{"compound": "KBaHgSb", "space_group": "F-43m", "method": "MS2", "mean atomic volume [Å³/atom]": 35.5}
{"compound": "InGaAl3N5", "space_group": "Imm2", "method": "DFT (LDA)", "mean atomic volume [Å³/atom]": 11.3}
{"compound": "Cs2PtSSe", "space_group": "Imm2", "method": "hybrid DFT (HSE06)", "mean atomic volume [Å³/atom]": 31.0}
{"compound": "TaRuNiCu", "space_group": "Pmmm", "system": "biaxial ε∥ = -1.6%, (001) plane", "method": "HISS", "mean atomic volume [Å³/atom]": 12.8}
{"compound": "CaCu2Zn2B", "space_group": "P4/mmm", "method": "vdW-DF-cx", "mean atomic volume [Å³/atom]": 14.8}
{"compound": "β-NaFeO2-type ZnGeN2", "system": "biaxial ε∥ = +0.75%, (001) plane", "method": "SOGGA11", "mean atomic volume [Å³/atom]": 11.4, "measured": "unstrained ZnGeN2 (Pna21): volume 11.40 Å³/atom (diffraction)"}
{"compound": "MoBr6", "space_group": "R-3", "system": "under an applied pressure of 8 GPa", "method": "r2SCAN+rVV10", "mean atomic volume [Å³/atom]": 23.2}
{"compound": "Sn6STe5", "space_group": "P-3m1", "method": "MACE-MPA-0 (machine-learned potential)", "mean atomic volume [Å³/atom]": 31.3}
{"compound": "Mg3TaN3", "space_group": "Cmcm", "system": "biaxial ε∥ = +2%, (100) plane", "method": "MACE-MPA-0 (machine-learned potential)", "mean atomic volume [Å³/atom]": 13.3}
{"compound": "Ag2Cu3Al2", "space_group": "C2/m", "method": "HSE12", "mean atomic volume [Å³/atom]": 14.3}
{"compound": "RbNaCdSe2", "space_group": "I-4m2", "method": "TPSS", "mean atomic volume [Å³/atom]": 30.5}
{"compound": "CoAg7", "space_group": "Fmmm", "method": "DFT (r2SCAN)", "mean atomic volume [Å³/atom]": 16.7}